Formula; Symmetry; Case; Functional; Remark; Result; expt.
monoclinic Cd2MgO4Zn; No. 12; Hg incorporated on the Cd sublattice, sublattice concentration 1/8; HSE06 hybrid DFT; -; "calculated widest band gap in the vicinity of the Fermi level 1.757 eV; calculated HOMO-LUMO gap 1.757 eV"; -
cubic CdO8Sc4Zn; No. 216; neutral O interstitial, supercell size: 28 atoms; HSE06 hybrid DFT; -; greatest distance moved by any host atom 0.751 Å; -
hexagonal Co3Si; No. 194; Cr incorporated on the Co sublattice, sublattice concentration 1/18; r2SCAN+rVV10; doubtful: the cells may be in different spin or electronic states, so their differences needn't come from the stated change; substitutional energy -1.2 eV; -
rhombohedral titanium(IV) telluride; No. 166; neutral Te vacancy, Ti-rich case, periodic cell with 36 atoms; r2SCAN+D3(BJ); -; ΔEf 0.9 eV; -
trigonal MoSe8Ta2W; No. 156; S incorporated on the Se sublattice (site 1 of 8), sublattice concentration 1/24; HSE06+D3(BJ); -; substitutional energy -0.6 eV; -
monoclinic Ba2Ge3O14SiZn4; No. 6; -; DFT (PBEsol); -; E_form -2.1 eV per atom; -
tetragonal PdZn8; No. 139; Mg incorporated on the Zn sublattice (next to 2 Pd and 10 Zn), sublattice concentration 1/24; SevenNet-0 (machine-learned potential); -; substitutional energy -0.3 eV; -
trigonal Al5As5InP; No. 156; Cd incorporated on the In sublattice, sublattice concentration 1/4; r2SCAN meta-GGA; -; substitutional energy 0.7 eV; -
CuTa2O6; Immm; -; EV93; -; "calculated widest band gap in the vicinity of the Fermi level 1.164 eV; calculated HOMO-LUMO gap 0.317 eV"; CuTa2O6 (phase not stated): band gap 2.4 eV (approximate)
(110)-oriented rutile magnesium difluoride surface; No. 136; 9.8 Å thin film; HISS; -; calculated bandgap 9.3 eV; bulk MgF2 (P42/mnm): band gap 12.4 eV (reflectance)
(100)-oriented tetragonal Cd3S3Te2Zn2 surface; No. 119; 6.3 Å thin film; HSE06 hybrid DFT; -; calculated direct band gap 1.872 eV; -
(010)-oriented monoclinic AuFeSb4 surface; No. 14; 6.4 Å thin film; DFT (PBEsol); -; total magnetic moment per atom 0.1 Bohr magnetons per atom; -
(11-20)-oriented trigonal ordered Zr0.5Ti0.5As surface; No. 164; 7.4 Å thin film; r2SCAN meta-GGA; -; DOS near EF (about ±0.2 eV) 0.698 states/eV per atom; -
monoclinic Au3Cd2Cu10La6Sn9; No. 5; two solute atoms near each other; HSE06 hybrid DFT; doubtful: it includes the strain energy of another functional's geometry; pair interaction energy (negative = attractive) -0.123 eV; -
tetragonal Ga2YZn6; No. 123; -; r2SCAN+SOC; -; DOS near EF (about ±0.4 eV) 0.222 states/eV per atom; -
(001)-oriented monoclinic NiPtZn3 surface; No. 15; 6.4 Å thin film; SG4; -; calculated bandgap 0.0 eV; -
(100)-oriented tetragonal ordered Sn0.8Ge0.2Se surface; No. 79; 13.9 Å thin film; DFT (PBEsol); -; VBM depth below vacuum 4.3 eV; -
tetragonal CuTiZr; No. 129; -; r2SCAN meta-GGA; -; "elastic stiffness c33 211.0 GPa; elastic stiffness c44 43.89 GPa; Poisson's ratio νH in the Hill approximation 0.347; longitudinal wave velocity of the polycrystalline aggregate 5.129 km/s; polycrystalline transverse sound velocity 2.483 km/s; Debye temperature (elastic) 321.0 K"; -
rhombohedral COZr6; No. 155; neutral Zr vacancy (next to 2 O), 32-atom supercell, referenced to the pure elements; PET-OMAD-S (machine-learned potential); -; ΔEf 2.5 eV; -
La3Cr2N6; I4/mmm; -; PBEsol+SOC; doubtful; total magnetic moment per atom 0.0 Bohr magnetons per atom; -
cubic BaSiSr; No. 216; -; DFT (PBEsol); -; "polycrystalline shear modulus in the Voigt-Reuss-Hill approximation 12.39 GPa; Young's modulus E in the Hill approximation 32.00 GPa; elastic stiffness c11 53.01 GPa; elastic stiffness c12 11.87 GPa; elastic stiffness c44 8.71 GPa; Poisson's ratio νH in the Hill approximation 0.291"; -
tetragonal AsBaSc; No. 129; -; HSE06 hybrid DFT; doubtful: it includes the strain energy of another functional's geometry; E_form -1.1 eV per atom; -
(100)-oriented tetragonal Rh4SbZn3 surface; No. 139; 10.8 Å thin film; HSE06 hybrid DFT; doubtful: it includes the strain energy of another functional's geometry; specific surface energy 1.6 J/m2; -
(101)-oriented tetragonal Cu2Sc2Sn surface; No. 127; 6.2 Å thin film; DFT (PBEsol); -; DOS near EF (about ±0.2 eV) 0.729 states/eV per atom; -
monoclinic Pd2Pt4SiY2; No. 12; -; PBEsol+DMFT; -; "maximum long-time d-shell magnetic moment in the paramagnetic phase 0.014 μ_B; highest instantaneous on-site magnetic moment of the d electrons 0.725 μ_B; effective mass enhancement 1.004"; -
monoclinic MoTa5; No. 12; -; DFT-LDA; -; DOS near EF (about ±0.2 eV) 1.135 states/eV per atom; -
(100)-oriented zircon-type bismuth vanadium tetraoxide surface; -; 3.7 Å thin film; DFT (PBEsol); -; specific surface energy 0.4 J/m2; -
AgInS3Ti; -; (010)-oriented slab, approximately 8 Å thick, indexed in the ordered unit cell, with Li on the outermost In sites; DFT (PBEsol); -; VBM depth below vacuum 4.4 eV; -
(010)-oriented orthorhombic RuSiY surface; No. 62; 6.4 Å thin film; DFT (PBEsol); -; specific surface energy 1.8 J/m2; -
Ge2SbSe3; P21/m; -; rVV10; -; DOS near EF (about ±0.4 eV) 0.240 states/eV per atom; -
(100)-oriented monoclinic Ca2Rh2Sb surface; No. 15; 14.4 Å thin film; MACE-MPA-0 (machine-learned potential); -; specific surface energy 0.9 J/m2; -
(100)-oriented tetragonal AuIn2Ni2 surface; No. 127; 6.9 Å thin film; vdW-DF3-opt2; -; DOS near EF (about ±0.2 eV) 0.665 states/eV per atom; -